Simulation summary

Ca3NF3 (Pm-3m, No. 221)
functional: DFT (r2SCAN)
ΔE_f: -3.1 eV/atom

NiCu4Al5 (P4/mmm)
functional: DFT (r2SCAN)
ΔE_f: -0.3 eV/atom

Zn3CaSr2 (P4/mmm, No. 123)
functional: DFT (PBEsol)
ΔE_f: -0.2 eV/atom

Ga3In2P2As3 (R3m, No. 160)
functional: WC
remark: doubtful: it includes the strain energy of another functional's geometry
ΔE_f: -0.3 eV/atom

ScRh3 (P63/mmc)
functional: OFR2
ΔE_f: -0.6 eV/atom
experiment: ScRh3 (Pm-3m): formation enthalpy -206.8 kJ/mol (powder, direct synthesis calorimetry)

orthorhombic zinc silicon nitride
functional: DFT-LDA
remark: doubtful: it includes the strain energy of another functional's geometry
ΔE_f: -1.2 eV/atom

ZrSi2Ge (I4/mmm)
functional: MS-PBEl
ΔE_f: -0.1 eV/atom

AgPt (P-6m2, No. 187)
functional: hybrid DFT (HSE06)
remark: doubtful: it includes the strain energy of another functional's geometry
ΔE_f: -0.1 eV/atom

Zn4BeSe3Te2 (Imm2, No. 44)
functional: DFT (r2SCAN)
ΔE_f: -0.7 eV/atom

AlPOSe3 (P1, No. 1)
functional: MACE-MPA-0+D3(BJ) (machine-learned potential)
ΔE_f: -0.9 eV/atom

Bi2Ag2RbNa3 (Pm, No. 6)
functional: BLYP
ΔE_f: -0.4 eV/atom

L12 FeNi3
functional: MACE-MPA-0 (machine-learned potential)
ΔE_f: -0.1 eV/atom